Cl2KTl (space group R-3m) by WC -> volume 30.8 A^3/atom
HgO2 (space group Pa-3) by BEEF-vdW -> volume 15.1 A^3/atom; vs measured: HgO2 (Pbca): volume 14.62 Å³/atom (diffraction)